Simulation summary

| crystal | space group | system | method | remark | result | measured |
|---|---|---|---|---|---|---|
| Ga<sub>2</sub>AsP | P3m1 | - | GGA-PBEsol | - | computed minimum direct energy gap 0.893 eV | GaP0.5As0.5 (alloy, F-43m): smallest direct gap 2.04 eV (polycrystal, 1e+17 carriers per cm³, 300 K, electroreflectance) |
| TiSc<sub>2</sub>BaO<sub>6</sub> | R32 | - | MACE-MPA-0+D3(BJ) (machine-learned potential) | - | heat of formation -3.23 eV atom⁻¹ | - |
| ScCsTl<sub>2</sub>F<sub>6</sub> | I4/m | under 2 GPa | r²SCAN | - | effective mass of electrons 0.52 m₀ | - |
| GeSi<sub>3</sub>O<sub>8</sub> | C2 | - | SevenNet-l3i5 (machine-learned potential) | without LO-TO splitting | top zone-centre optical mode 1153 cm⁻¹ | - |
| TiZr<sub>2</sub>GeO<sub>8</sub> | Cm | (100) in-plane biaxial strain of +1% | DFT-LDA | - | computed energy gap 3.14 eV | - |
| Sb<sub>2</sub>Se<sub>2</sub>Te | - | nanosheet, under an in-plane biaxial strain of +1.5% | GGA-PBE | without LO-TO splitting | top zone-centre optical mode 183 cm⁻¹ | - |
| AlGa<sub>2</sub>PAs<sub>2</sub> | P3m1 | - | GGA-PBE | without LO-TO splitting | top zone-centre optical mode 397 cm⁻¹ | - |
| Co<sub>3</sub>Ti<sub>3</sub>Ge<sub>2</sub>Si | P-6 | - | PET-OMat-S (machine-learned potential) | - | heat of formation -0.66 eV atom⁻¹ | - |
| beta-Si<sub>3</sub>N<sub>4</sub> | - | -1.5% [0001] uniaxial strain | r²SCAN | - | computed energy gap 5.14 eV | unstrained Si3N4 (amorphous): band gap 5.0 eV (298 K) |
| P | Cmce | -0.5% biaxial strain in the (010) plane | DFT-LDA | without LO-TO splitting | top zone-centre optical mode 449 cm⁻¹ | unstrained P (orthorhombic A17 black phosphorus, Cmce): highest zone-centre phonon 467 cm⁻¹ (Raman) |
| BaPbSn2O6 | Amm2 | - | GGA-PBE | - | maximum distance from Ba to its first-shell neighbors 3.022 Å | - |
| TaZr2NbSi4 | Pmmm | - | PET-MAD-S 1.6 (machine-learned potential) | - | minimum optical phonon frequency ω<sub>min</sub> at the Γ point (imaginary modes negative) -102.2 cm⁻¹ | - |
| Hf2TiN3 | C2/m | - | WC | - | computed energy gap 0.00 eV | - |
| Sn<sub>2</sub>Ga | Fm-3m | - | GGA-PBEsol | doubtful | electronic DOS in a window of about ±0.2 eV centered on the Fermi energy 0.631 states/eV per atom; average Fermi velocity 9.691 10⁵ m/s | - |
| cubic TiBaO<sub>3</sub> | Pm-3m | -2% [001] uniaxial strain | PBEsol+U | doubtful | directional harmonic mean hole mass ⟨1/m<sub>h</sub>*⟩⁻¹ 1.047 m₀ | - |
| ScPb2TaO6 | P4/mmm | - | MACE-MPA-0+D3(BJ) (machine-learned potential) | - | minimum optical phonon frequency ω<sub>min</sub> at the Γ point (imaginary modes negative) -128.8 cm⁻¹ | - |
| GaIn<sub>3</sub>N<sub>2</sub>As<sub>2</sub> | P-4m2 | - | PET-OMAD-S (machine-learned potential) | - | heat of formation 0.04 eV atom⁻¹ | - |
| Mg10TlIn | C2 | - | PET-MAD-S 1.6 (machine-learned potential) | - | minimum optical phonon frequency ω<sub>min</sub> at the Γ point (imaginary modes negative) 50.83 cm⁻¹ | - |
| Ga<sub>2</sub>Zn<sub>2</sub>Au | Ccc2 | - | GGA-PBE | doubtful: the k-mesh, or the interpolation on it, may be too coarse | electronic DOS in a window of about ±0.2 eV centered on the Fermi energy 0.308 states/eV per atom | - |
| TiAsCl | P3m1 | (0001) in-plane biaxial strain of -1% | PET-OMAD-S+D3(BJ) (machine-learned potential) | - | average volume per atom 18.2 Å³/atom | - |
| Zn<sub>2</sub>CaP<sub>2</sub> | P-3m1 | (0001) in-plane biaxial strain of -1% | PET-MAD-S 1.6 (machine-learned potential) | - | average volume per atom 18.8 Å³/atom | unstrained Zn2CaP2 (P-3m1): volume 19.31 Å³/atom (diffraction) |
| perovskite TaKO<sub>3</sub> | - | (001) in-plane biaxial strain of -1% | GGA-PBEsol | without LO-TO splitting | top zone-centre optical mode 564 cm⁻¹ | unstrained TaKO3 (Pm-3m): highest zone-centre phonon 546 cm⁻¹ (single crystal, 300 K, hyper-Raman scattering) |
| cubic TaYBa<sub>2</sub>O<sub>6</sub> | - | under 2.5 GPa | r²SCAN | - | computed energy gap 4.04 eV | TaYBa2O6 (Fm-3m) at ambient pressure: band gap 4.6 eV (powder, diffuse reflectance) |
| AlGaP<sub>2</sub> | P-4m2 | - | rev-vdW-DF2 | - | average volume per atom 20.8 Å³/atom | - |